Simulation summary

formula  symmetry  theory  remark  computed band gap E_g [eV]  expt.
CeCuIn intermetallic  P-62m  r²SCAN  -  0.00  -
wurtzite InP  P63mc  HSE06  -  1.48  InP (P63mc): band gap = 1.42 eV (nanostructure, 300 K, photoluminescence)
CaNb2O4 (calcium niobium oxide)  Pbcn  HSE06  -  2.20  -
Nd63Sc intermetallic  Fm-3m  r²SCAN  4f levels left out  0.00  -
TiS2  P-3m1  r²SCAN  -  0.22  band gap = 0.3 eV (give or take 0.1, an indirect gap, at an unstated temperature, by angle-resolved photoemission, on a nearly stoichiometric sample)
Y16Zr15TiO56 (yttrium zirconium titanium oxide)  R-3m  HSE06  -  4.43  -
Bi6MoO12 (bismuth molybdenum oxide)  R-3  HSE06  -  2.88  -
Ag3BiTe3 (silver bismuth telluride)  R-3  HSE06  -  1.27  -
Mg3ZnTe4 (magnesium zinc telluride)  P-43m  HSEsol  -  2.74  -
rock-salt YN  -  r2SCANh  -  1.14  band gap = 1.5 eV
SrIBr  Pnma  HSE06  -  5.12  optical gap = 5.7 eV (78 K)
Ag3SbSe4  I-42m  HSE06  -  0.51  -